SnSSe (C2/m) by PBE0@PBE -> computed bandgap 2.08 eV; vs lab value: SnSSe (alloy, P-3m1): band gap = 1.59 eV (nanostructure, diffuse reflectance)
SnGeSi (Ima2) by r²SCAN -> computed bandgap 0.00 eV
ordered Ga<sub>0.75</sub>Al<sub>0.25</sub>P<sub>0.75</sub>As<sub>0.25</sub> (Cm) by HSE06@PBE -> computed bandgap 2.10 eV
GaAl<sub>5</sub>PSb<sub>2</sub>As<sub>3</sub> (Pm) by GW (G₀W₀@PBE) -> computed bandgap 1.23 eV
wurtzite CdSe (11-20) surface, d<sub>slab</sub> = 8.6 Å by LDA -> computed bandgap 1.42 eV; vs lab value: bulk CdSe (hexagonal, P63mc): band gap = 1.7 eV
SnZnSe2 (R3m) by PBE0@PBE -> computed bandgap 1.21 eV
zinc-blende AlAs (F-43m) by HSE06@PBE -> computed bandgap 2.15 eV; vs lab value: band gap = 2.2 eV (0 K)
KMnS<sub>2</sub> (001) surface (C2/c), d<sub>slab</sub> = 9.7 Å by LDA -> computed bandgap 0.00 eV